Computed values

Stillinger-Weber (force field) run on Cd₇S₅Se₂ [R3m, No. 160], biaxially strained by -1.5% in the (0001) plane finished: volume = 25.1 Å³ per atom
PBE+D3(BJ) run on Pt₂Se₃Te [P3m1, No. 156] finished: volume = 20.8 Å³ per atom
DFT-LDA run on RbCdBr₃ [P6₃mc, No. 186] finished: volume = 30.9 Å³ per atom
DFT (PBEsol) run on VCoSi [F4̄3m, No. 216] finished: volume = 12.9 Å³ per atom; vs expt.: VCoSi (Pnma): volume 12.23 Å³/atom (293 K, diffraction)
SevenNet-0 (machine-learned potential) run on Tl₂TeCl₆ [Fm3̄m, No. 225], biaxially strained by -0.75% in the (001) plane finished: volume = 30.9 Å³ per atom; vs expt.: unstrained Tl2TeCl6 (Fm-3m): volume 28.68 Å³/atom (diffraction)
PBE+D3(BJ) run on HfReS₂Se₂ [P6̄m2, No. 187], biaxially strained by -1.2% in the (0001) plane finished: volume = 20.1 Å³ per atom
DFT-LDA run on Ni₄SiGe₃ [Pmn2₁, No. 31], uniaxial strain ∥ [001]: +1.5% finished: volume = 12.4 Å³ per atom
PET-MAD-S 1.6 (machine-learned potential) run on Ga₂AlN₃ [P6₃mc, No. 186] finished: volume = 11.1 Å³ per atom